First-principles data

Ir3 Nb1 in Pm-3m, no. 221, pressurized to 7.5 GPa | LDA | mean atomic volume 14 Å^3/atom; vs experimental value: Ir3 Nb1 (Pm-3m) at ambient pressure: volume 14.72 Å³/atom (diffraction)